Computed values

tetragonal TiNbGe in I4/mmm
functional: HSE06
E_f: -0.6 eV atom⁻¹

MnRu2Sn in Fm-3m
functional: WC
remark: not the ground state
D(E) averaged from about 0.2 eV below to about 0.2 eV above E_F: 0.775 states/eV per atom
average electron speed at the Fermi level: 2.691 10⁵ m/s
spin polarization near the Fermi level: 90.02 %
largest on-site spin moment: 3.102 Bohr magnetons
experiment: ordered moment 3.4 μB (for Mn, 15 K, neutron powder diffraction)

orthorhombic RbSr3ZnPAs2 in Pmm2
functional: PET-OMAD-S (machine-learned potential)
remark: without LO-TO splitting
highest phonon wavenumber at q = 0 (without LO–TO splitting): 240 cm⁻¹

Na3AuS2 in R-3c
functional: r2SCAN+D4
remark: without LO-TO splitting
highest phonon wavenumber at q = 0 (without LO–TO splitting): 365 cm⁻¹

tetragonal ordered PdIn0.5Ga0.5 in P4/mmm
functional: HISS
D(E) averaged from about 0.2 eV below to about 0.2 eV above E_F: 0.279 states/eV per atom
average electron speed at the Fermi level: 10.19 10⁵ m/s
Voigt–Reuss–Hill shear modulus: 43.35 GPa
Hill-averaged Young's modulus: 118.2 GPa
elastic constant C11: 185.3 GPa
elastic constant C12: 126.1 GPa

D022 TaNi3 in I4/mmm
functional: r²SCAN
e-ph resistivity at room temperature (I ∥ ab): 8.826 micro-ohm cm
phonon-limited resistivity along the c axis at room temperature: 11.65 micro-ohm cm
EPC constant λ: 0.158
electron mean free path at room temperature: 14.63 nm

tetragonal AuIn3As2Te2 in P-4m2
functional: PBEsol+D4
remark: without LO-TO splitting
highest phonon wavenumber at q = 0 (without LO–TO splitting): 212 cm⁻¹

monoclinic Ga2AlN2Sb in Cm
functional: vdW-DF3-opt2
computed band-gap energy: 0.0 eV

hexagonal YFI2 in P6_3/mmc, (11-20) biaxial strain, ε = -1.5%
functional: vdW-DF
remark: without LO-TO splitting
highest phonon wavenumber at q = 0 (without LO–TO splitting): 281 cm⁻¹

hexagonal Nb4N2PAs in P-6m2
functional: HSE06
D(E) averaged from about 0.2 eV below to about 0.2 eV above E_F: 0.387 states/eV per atom

LaSi2NbO8 in I-4
functional: PBEsol
remark: without LO-TO splitting
highest phonon wavenumber at q = 0 (without LO–TO splitting): 829 cm⁻¹

MgCdGe2P4 in I-4, on the lattice of MgCdSi2P4
functional: r²SCAN
mean nearest-neighbor separation: 2.345 Å
average nearest-neighbor distance at the 4-coordinate Ge site: 2.293 Å

orthorhombic ordered Sc0.4In0.6N in Imm2
functional: MACE-MPA-0 (machine-learned potential)
remark: without LO-TO splitting
highest phonon wavenumber at q = 0 (without LO–TO splitting): 601 cm⁻¹

tetragonal KGaTe2 in I4/mcm
functional: PBEsol
m_e*: 0.25 m₀

L12 TiCo3 in Pm-3m, (001) biaxial strain, ε = -0.75%
functional: r²SCAN
remark: doubtful
D(E) averaged from about 0.2 eV below to about 0.2 eV above E_F: 0.808 states/eV per atom
average electron speed at the Fermi level: 2.844 10⁵ m/s
spin polarization near the Fermi level: -92.33 %
largest on-site spin moment: 1.327 Bohr magnetons
strain energy: 0.503 meV per atom
mean in-plane stress σ_∥ (positive = tensile): -0.974 GPa

Y2Ge in R-3m
functional: HSE06
softest optical mode frequency at q = 0 (negative if unstable): 130.9 cm⁻¹

monoclinic RbSiH2 in C2, (100) biaxial strain, ε = +2%
functional: HSE06
computed minimum direct band gap: 3.013 eV

rhombohedral TiV2MoO6 in R3, (11-20) biaxial strain, ε = -1.2%
functional: PET-OMat-S (machine-learned potential)
strain energy: 4.382 meV per atom
mean in-plane stress σ_∥ (positive = tensile): -3.771 GPa

trigonal Ga5AlN2P4 in P3m1, (11-20) biaxial strain, ε = -0.8%
functional: r²SCAN
strain energy: 1.396 meV per atom
mean in-plane stress σ_∥ (positive = tensile): -1.722 GPa

tetragonal GaAl2BN4 in I-42m
functional: PBEsol
E_f: -1.1 eV atom⁻¹

monoclinic MgGa2Se2Te2 in C2
functional: r²SCAN
remark: without LO-TO splitting
highest phonon wavenumber at q = 0 (without LO–TO splitting): 268 cm⁻¹

rhombohedral AuBiS2 in R-3m, (0001) biaxial strain, ε_∥ = +1.5%, ε_⊥ = 0
functional: WC
softest optical mode frequency at q = 0 (negative if unstable): 42.71 cm⁻¹

cubic AgNi in Pm-3m
functional: PBEsol
magnetization M: 0.1 Bohr magnetons per atom

Sb2O2Se in I4/mmm
functional: BEEF-vdW
elastic constant C11: 152.8 GPa
elastic constant C12: 74.93 GPa
elastic constant C13: 36.47 GPa
elastic constant C33: 111.1 GPa
elastic constant C44: -381.9 GPa

Ca7LaZn2 in Amm2
functional: PBEsol
mean atomic volume: 33 Å³/atom

hexagonal BaPtTe in P-6m2
functional: HSE06
remark: doubtful: it includes the strain energy of another functional's geometry
E_f: -1.3 eV atom⁻¹

trigonal InGa5P3Sb3 in P3m1, fixed InAl5P3Sb3 cell
functional: r²SCAN
softest optical mode frequency at q = 0 (negative if unstable): 29.42 cm⁻¹

K2AcLaSe4 in P2/m
functional: MACE-MPA-0 (machine-learned potential)
mean atomic volume: 34 Å³/atom

monoclinic Pt5Ge in C2/m
functional: AM05
remark: doubtful: it includes the strain energy of another functional's geometry
E_f: -0.1 eV atom⁻¹

beta-SrCN2, external pressure of 6 GPa
functional: LDA
m_e*: 0.56 m₀

cubic Mn4Rh4Bi3Sb in P-43m
functional: HSE03
computed band-gap energy: 0.0 eV

trigonal Ba2AgAu in P3m1
functional: r²SCAN
mass density: 5.510 g/cc
mean nearest-neighbor separation: 3.022 Å
cell parameter a: 4.785 Å
unit-cell edge length c: 8.808 Å
average nearest-neighbor distance at the 3-coordinate Ag site: 2.895 Å